First-principles data

Within DFT-r2SCAN, CoRb4O2F3 (P4/nmm) is found to have a mean atomic volume of 19.3 A^3/atom.
Within DFT-r2SCAN, GaMn2ThGe (I4mm) is found to have a mean atomic volume of 19.0 A^3/atom.
Within DFT-r2SCAN, Co3CeP2 (P6/mmm) is found to have a mean atomic volume of 13.7 A^3/atom.
Within DFT-PBE, orthorhombic RhHoO3 is found to have a mean atomic volume of 11.5 A^3/atom.
Within DFT-PBE, Sn5Pb4Cs4 (I4mm) is found to have a mean atomic volume of 48.0 A^3/atom.
TiSc3As2S2 (P4/mmm) was studied in DFT-r2SCAN, where its mean atomic volume equals 18.6 A^3/atom.
Mn2Hg15S3 (P-6m2) was studied in DFT-PBEsol, where its mean atomic volume equals 22.3 A^3/atom.
Ba2Cd17 (R-3m) was studied in DFT-r2SCAN, where its mean atomic volume equals 24.2 A^3/atom.
BeMg3Y3Si2 (P-62m) was studied in DFT-r2SCAN, where its mean atomic volume equals 21.1 A^3/atom.
Within DFT-r2SCAN, Mg2CaF6 (P-31m) is found to have a mean atomic volume of 12.5 A^3/atom.
LiNi2MnO6 (C2) was studied in r2SCAN+U, where its mean atomic volume equals 10.2 A^3/atom.
CoCrO3 (R3c) was studied in DFT-PBE, where its mean atomic volume equals 9.2 A^3/atom.
Within DFT-r2SCAN, Ni3In (P63/mmc) is found to have a mean atomic volume of 12.7 A^3/atom.
Be3Cr (Pm-3m) was studied in DFT-r2SCAN, where its mean atomic volume equals 8.7 A^3/atom.
Within DFT-r2SCAN, Mo4SiP3 (P-6m2) is found to have a mean atomic volume of 14.5 A^3/atom.
AlNiFe2 (P4_2/mmc) was studied in DFT-r2SCAN, where its mean atomic volume equals 11.7 A^3/atom.
orthorhombic perovskite barium hafnium sulfide was studied in r2SCAN+rVV10, where its mean atomic volume equals 24.4 A^3/atom.
Rb3LuCl6 (R-3c) was studied in DFT-PBE, where its mean atomic volume equals 36.2 A^3/atom.
Ca2Ti5O12 (P-1) was studied in DFT-r2SCAN, where its mean atomic volume equals 10.9 A^3/atom.
arsenic trisulfide (As2S3) (Cm) was studied in vdW-DF-cx, where its mean atomic volume equals 22.5 A^3/atom. Experiment gives As2S3 (P21/c) a volume of 23.38 Å³/atom (diffraction).
Pt2KP (P6_3/mmc) was studied in DFT-r2SCAN, where its mean atomic volume equals 22.6 A^3/atom.
Within DFT-r2SCAN, IrNi5Co (Cm) is found to have a mean atomic volume of 11.2 A^3/atom.
Be4AuLu (F-43m) was studied in DFT-r2SCAN, where its mean atomic volume equals 12.5 A^3/atom.
Within DFT-r2SCAN, Li3AsF6 (P-1) is found to have a mean atomic volume of 11.3 A^3/atom.
Pb3IrRb (P6_3/mmc) was studied in r2SCAN+rVV10, where its mean atomic volume equals 29.6 A^3/atom.
Within DFT-r2SCAN, h-zirconium ruthenium phosphide (P-62m) is found to have a mean atomic volume of 15.2 A^3/atom.
Within DFT-r2SCAN, gadolinium monosilicide (GdSi) (Pnma) is found to have a mean atomic volume of 22.3 A^3/atom. When it is measured, the volume is 22.12 Å³/atom (diffraction).
Within DFT-r2SCAN, Mg4Sb2O9 (P-3c1) is found to have a mean atomic volume of 10.8 A^3/atom.
Within DFT-r2SCAN, LaAcNiO4 (Cmc21) is found to have a mean atomic volume of 14.1 A^3/atom.
Ru2Y (Fd-3m) (spin-restricted) was studied in DFT-r2SCAN, where its mean atomic volume equals 17.6 A^3/atom.
Within DFT-r2SCAN, Cu2WBa2P4 (P4_2/nnm) is found to have a mean atomic volume of 22.3 A^3/atom.
Ta2Cu5S8 (I-42m) was studied in r2SCAN+rVV10, where its mean atomic volume equals 20.8 A^3/atom.